formula, space group, case, theory, remark, atomic volume [A^3/atom], experiment
trigonal CdTiWO6, "P-31c, #163", -, DFT (r2SCAN), -, 12.2, -
Sc8ZrN6, R-3, at 1.5 GPa, hybrid DFT (HSE06), -, 14.0, -
monoclinic Ti10TaNb, "C2/m, #12", -, DFT (r2SCAN), -, 17.5, -
tetragonal IrRh2Pt12, "I4/m, #87", under an applied pressure of 20 GPa, vdW-DF3-opt2, -, 14.1, -
orthorhombic BaZn2O3, "Immm, #71", -, rigid-ion Morse (force field), doubtful: it relaxed to a cell whose proportions differ from the given one's by over 8%, 12.9, -
tetragonal PbSn2Mg2Te5, "I4mm, #107", +3% strain applied along the [110] axis, MACE-MPA-0 (machine-learned potential), -, 32.0, -
triclinic Cd2Hg2Te3S, "P1, #1", -1% strain applied along the [001] axis, DFT (r2SCAN), -, 32.7, -
orthorhombic BaCu2SiSe4, "I222, #23", -, DFT (PBEsol), -, 24.2, -
NiIn5, I4/mcm, +0.75% biaxial strain in the (001) plane, DFT (PBEsol), -, 21.6, -
hexagonal YbPt5, "P6/mmm, #191", -, PET-OMat-S (machine-learned potential), -, 18.2, -
Ge3Si3N8, R3, -, DFT (r2SCAN), -, 10.4, -
rhombohedral Hf4Ru2NiGa, "R-3m, #166", -, DFT (PBEsol), -, 16.8, -
orthorhombic RbKMg2BiSb, "Aem2, #39", -, DFT (r2SCAN), -, 34.0, -
CeIr3B, Pm-3m, -, DFT (PBEsol), doubtful, 15.0, -
Pb2HfNbO6, P4/mmm, P4/mmm order with 33% unlike pairs, DFT (r2SCAN), -, 13.8, -
cubic Ba2HfNbO6, "Fm-3m, #225", "(111) biaxial strain, ε = +2%", PET-OMAD-S (machine-learned potential), -, 14.3, -
cubic MoCu3, "Fm-3m, #225", -, TM, -, 12.4, -
tetragonal NiNb2O6, "P4_2/mnm, #136", -, DFT (r2SCAN), -, 11.3, NiNb2O6 (Pbcn): volume 11.09 Å³/atom (diffraction)
orthorhombic Hf2Rh2Zn, "Immm, #71", -, DFT (PBEsol), -, 17.1, -
rhombohedral MgTiBr6, "R-3, #148", -, hybrid DFT (HSE06), -, 27.7, -
tetragonal Nb5Ge3, "I4/mcm, #140", under an applied pressure of 15 GPa, hybrid DFT (HSE06), -, 15.5, -
cubic Y2Mo2O7, "Fd-3m, #227", +1.6% strain applied along the [001] axis, SevenNet-l3i5 (machine-learned potential), -, 12.9, unstrained Y2Mo2O7 (Fd-3m): volume 12.17 Å³/atom (diffraction)
tetragonal Pb2SnZrO6, "P4/mmm, #123", -, MACE-MPA-0 (machine-learned potential), -, 14.4, -
orthorhombic La2Mn2O5, "Pbam, #55", -, DFT (r2SCAN), -, 12.8, -